Calculated properties

According to HSE06, CsHS3 (P2_1) has a theoretical bandgap energy of 2.8 eV.
According to HSE06, Fe2FrSe3 (Cmcm) has a theoretical minimum vertical gap between the valence and conduction bands of 2.29 eV and a theoretical SOC-corrected band gap of 2.16 eV.
At the r2SCAN level, Al2Cu3Ba (Cmcm) shows a wavelength of the reflectance dip of 460 nm and a reflectivity at the dip wavelength of 49 %.
According to r2SCAN+rVV10, C2H15MgNO11S (P-1) has an average volume per atom of 8 A^3/atom. Measurements on C2H15MgNO11S (P-1) find a volume of 8.62 Å³/atom (293 K, diffraction).
According to r2SCAN, SrHfP2O8 (C2/c) has a NN P–O separation of 1.51 Å, a NN Hf–O separation of 2.01 Å and a NN Sr–O separation of 2.65 Å.
According to r2SCAN, Ni9CrTi2 (P4/mmm) has a resistivity × MFP, worst axis of 44.7 ×10⁻¹⁶ Ω m² and a spin polarisation of the current of -11 %.
At the r2SCAN level, Cu4Na2S3 (C2/m) shows an effective mass m_n* for electrons 19° away from [10−1] of 0.32 m_e, an electron effective mass m_e* along the b direction of 0.49 m_e and an effective mass m_n* for electrons 7° away from [101] of 0.71 m_e.
According to r2SCAN, Nd4Na5Ge4O16F (I-4) has an electron mass m* in the basal (ab) plane of 0.47 m_e and a m_e* along c of 0.48 m_e.
At the r2SCAN level, CuRuGd (Imma) shows a 5d orbital population per Gd atom (occupied states) of 2.3, a mean energy of the filled gadolinium 5d states measured from the Fermi level of -2.57 eV, a 4f orbital population per Gd atom (occupied states) of 7.1, a mean energy of the filled gadolinium 4f states measured from the Fermi level of -5.11 eV, a 4d orbital population per Ru atom (occupied states) of 7.4 and a mean energy of the filled ruthenium 4d states measured from the Fermi level of -2.38 eV.
According to r2SCAN, PrPdPb (P-62m) has an Im ε_inter at ħω = 0.5 eV of 22, an Im ε_inter at ħω = 0.75 eV of 27, an Im ε_inter at ħω = 1 eV of 49, an Im ε_inter at ħω = 1.25 eV of 35, an Im ε_inter at ħω = 1.5 eV of 29 and an Im ε_inter at ħω = 2 eV of 18.
At the r2SCAN+rVV10 level, Eu2H2IBr (P4mm) shows an average volume per atom of 22 A^3/atom.
According to r2SCAN, SnInZr4C2 (P-6m2) has an unscreened Drude plasma energy of 3.87 eV, a minimum Drude plasma frequency over polarization directions of 2.63 eV, a lowest plasmon energy of 16.05 eV, a fraction of incident sunlight absorbed by an opaque specimen of 47 %, a luminous transmittance T_lum for a 10 nm thin film of 27 % and a hyperbolic bandwidth of 0.00 eV.
According to r2SCAN, Zr3CBi (Cmcm) has a wavelength of the reflectance dip of 400 nm and a reflectivity at the dip wavelength of 39 %.
According to r2SCAN, Ga2MgSc3 (P4/mmm) has a principal component of the electric field gradient at the magnesium site of 1.18 ×10²¹ V/m², a Mg quadrupolar asymmetry parameter η_Q of 0.00, a Mg quadrupolar coupling constant C_Q (absolute value) of 5.69 MHz, a highest NQR transition frequency for Mg of 1.71 MHz, a principal component of the electric field gradient at the gallium site of -1.46 ×10²¹ V/m² and a Ga quadrupolar asymmetry parameter η_Q of 0.00.
According to r2SCAN, MoTl2O2F4 (Ama2) has an electron effective mass m* of 8.10 m_e.
At the r2SCAN+rVV10 level, Sb2TeI (R-3m) shows an electron mass m* in the basal (ab) plane of 0.18 m_e and a m_e* along c of 0.35 m_e.